Cd2OTe [P3m1] (at 4 GPa) was studied in PBEsol+D3(BJ), where its density of states within about 0.2 eV of the Fermi energy equals 0.252 states/eV per atom.
Within PET-OMat-S (machine-learned potential), Zr2CN [R-3m] (biaxial ε_∥ = +2%, (0001) plane) is found to have a volume of 13 A^3/atom.
Within PBEsol, In4GaAlSb6 [Cm] ([100] axis strained uniaxially by +1%) is found to have an energy relative to the unstrained structure of 0.446 meV per atom and a longitudinal stress in uniaxial tension (+) or compression (−) of 0.456 GPa.
TiO2-II [Pbcn] was studied in PBE, where its calculated E_g (direct) equals 2.729 eV. As measured, TiO2 (anatase, I41/amd) has a smallest direct gap of 3.98 eV (experiment quoted from earlier work).
Within PBEsol, scandium niobate [P-4m2] (lattice fixed to that of YNbO4) is found to have an average distance from each atom to its closest neighbor of 2.022 angstrom and an average of the 4 shortest interatomic distances from the Sc site of 2.068 angstrom.
Ga2AlN3 [P3m1] was studied in PBE, where its calculated E_g (direct) equals 2.330 eV. Experiment gives Ga2AlN3 (alloy, P63mc) a band gap of 4.09 eV (film, photoluminescence peak).
MoFeAl6 [C2/m] (biaxial ε_∥ = +2.4%, (100) plane) was studied in PBEsol, where its volume equals 15 A^3/atom.
Within PBEsol, In2AlAs3 [Cc] (+2% biaxial strain in the (010) plane) is found to have a maximum first-shell As–neighbour separation r_max of 2.682 angstrom and a relative change in the (010) interplanar spacing of -1.263 %.
InGa2AsSb2 [Cm] ([100] axis strained uniaxially by +2.4%) was studied in LDA, where its volume equals 28 A^3/atom.
Within HSE06@PBE, SrCd2As2 [P-3m1] is found to have a calculated E_g (direct) of 0.879 eV.
Ni2CoInBi [P3m1] was studied in PBEsol, where its density of states within about 0.2 eV of the Fermi energy equals 1.328 states/eV per atom, its electron spin polarization in an energy window around E_F equals -64.33 % and its maximum atom-resolved spin moment equals 1.425 Bohr magnetons.
Within LDA, GeScBiTe4 [Cccm] (remark: doubtful: it includes the strain energy of another functional's geometry) is found to have a ΔE relative to the I-4m2 configuration of -17.50 meV per atom.
Within PBEsol, Li3PO4 [Pnma] (-3% biaxial strain in the (001) plane) is found to have a calculated E_g (direct) of 6.027 eV. Experiment gives unstrained Li3PO4 (Pnma) an optical gap of 8.16 eV (single crystal, 293 K, optical absorption edge at K = 100 cm-1).
Within PBEsol, CuVSSe [Pmm2] (biaxial ε_∥ = -0.5%, (001) plane) is found to have a maximum first-shell Se–neighbour separation r_max of 2.413 angstrom and a relative change in the (001) interplanar spacing of 0.752 %.
Within PBE, NbW2MoSe8 [P-6m2] is found to have a density of states within about 0.4 eV of the Fermi energy of 0.214 states/eV per atom.
zinc blende vanadium mononitride was studied in PBEsol, where its ΔH_f equals -1.0 eV atom⁻¹. When VN (B1, Fm-3m) is measured, the formation enthalpy is -217.3 kJ/mol.
Within r2SCAN, ordered HgSe0.2Te0.8 [I4/mmm] (lattice fixed to that of Pb5SeTe4) is found to have a density of states within about 0.2 eV of the Fermi energy of 0.729 states/eV per atom.
Within PBEsol, HfZr3Ti2N6 [Amm2] (biaxial ε_∥ = -3%, (001) plane) is found to have an energy relative to the unstrained structure of 45.38 meV per atom and a half-trace of the in-plane stress tensor (compression negative) of -23.64 GPa.
Within MACE-MPA-0 (machine-learned potential), cubic lanthanum aluminum oxide [Pm-3m] (under uniaxial strain of +3% in the [110] direction, other dimensions fixed) is found to have an energy relative to the unstrained structure of 11.07 meV per atom and a longitudinal stress in uniaxial tension (+) or compression (−) of 10.33 GPa.
Heusler TiCo2Sn [Fm-3m] was studied in PBEsol, where its magnetic moment equals 0.5 μB/atom. When it is measured, the saturation moment per atom is 0.472 μB (Heusler, L2_1).
Within PBEsol, a sheet of MoTe2 (remark: without LO-TO splitting) is found to have a maximum zone-center phonon frequency (no LO-TO splitting) of 295 cm-1.
Within r²SCAN+D3(BJ), GaBP2 [R3m] (biaxial ε_∥ = -0.8%, (0001) plane) is found to have a directional harmonic mean hole mass ⟨1/m_h*⟩⁻¹ of 0.264 m₀.
Fe2BSb [P2_1] was studied in MACE-MPA-0 (machine-learned potential), where its bulk modulus equals 108 GPa.
TiWSe5 [I4mm] was studied in PET-OMat-S (machine-learned potential), where its volume equals 38 A^3/atom.